Calculated properties

AcInTe2 (space group P21/m) | DFT-PBEsol | static permittivity 27
magnesium gallate (space group Cmcm) | DFT-PBEsol | static permittivity 35 [lab value: MgGa2O4 (alloy, Fd-3m): static permittivity = 9.4 (microwave Hakki-Coleman resonator)]
La3CuSnSe7 (space group P63) | DFT (r2SCAN) | static permittivity 17
AgZnAsO4 (space group I-4), +1.5% biaxial strain in the (001) plane | DFT-PBEsol | static permittivity 9
calcio-olivine (dicalcium silicate) | DFT-PBEsol | static permittivity 8
Ba4As2HBr (space group R-3m), +1.5% biaxial strain in the (0001) plane | r2SCAN+D4 | static permittivity 15
CsKAgAs (space group Ama2) | DFT-PBEsol (remark: doubtful) | static permittivity 13
Sr2SeH2 (space group I4/mmm) | AM05 | static permittivity 13
KScS2 (space group R-3m) | r2SCAN+D3(BJ)-ATM | static permittivity 13
Ba3Zr2PbO9 (space group P-3m1) | DFT (r2SCAN) | static permittivity 41
yttrium fluoroselenide (space group P4/nmm) | DFT (r2SCAN) | static permittivity 17
cubic BAs (space group F-43m), at 6 GPa | r2SCAN+D4 | static permittivity 9
Sc2CaSnO6 (space group R3) | DFT (r2SCAN) | static permittivity 15
Cs2RbKCl4 (space group P2/m) | DFT (r2SCAN) | static permittivity 5
ScZn3InO6 (space group R3m), at 2 GPa | DFT (r2SCAN) | static permittivity 11
LaLu3O6 (space group Pmn21), -1% biaxial strain in the (100) plane | DFT-PBEsol | static permittivity 25
ferroelectric lithium niobate | DFT-PBEsol | static permittivity 39 [lab value: static permittivity = 28 (single crystal, along polar axis)]
Al5P2As3 (space group I-4m2), +1% biaxial strain in the (110) plane | DFT (r2SCAN) | static permittivity 10
Cs3KLi2P2 (space group Pm) | DFT-PBEsol (remark: doubtful) | static permittivity 16
MgZn4S5 (space group R3m) | DFT-PBEsol | static permittivity 9
Na2PdH6 (space group Fm-3m), +3% uniaxial strain along [001] | DFT-PBEsol | static permittivity 8
Na2YBiTe4 (space group P2/m) | DFT (r2SCAN) | static permittivity 24
Fr2AsCl5 (space group I4mm) | DFT (r2SCAN) | static permittivity 7
Na2LiN9 (space group C2/m) | DFT-PBEsol | static permittivity 7
Li2SnSe3 (space group Imm2) | DFT-PBEsol (remark: doubtful) | static permittivity 9
RbNaCd2P2 (space group P4mm), on the lattice of RbNaMg2P2 | r2SCAN+D4 (remark: doubtful) | static permittivity 18
RbIn2TlSe4 (space group P-6m2) | DFT (r2SCAN) | static permittivity 19
BaPdH2 (space group R-3m) | DFT-PBEsol (remark: doubtful) | static permittivity 17
silver lanthanum molybdate (space group I-4), +3% biaxial strain in the (001) plane, other dimensions held | DFT-PBEsol | static permittivity 18
Sr2SnTe3 (space group C2/m) | DFT-PBEsol (remark: doubtful) | static permittivity 24
PTO (space group P21/m), -1.5% biaxial strain in the (100) plane | DFT (r2SCAN) | static permittivity 25 [lab value: unstrained PbTiO3 (P4mm): static permittivity = 190 (ceramic, bulk)]
stannite-type copper magnesium tin sulfide | DFT (r2SCAN) (remark: doubtful) | static permittivity 10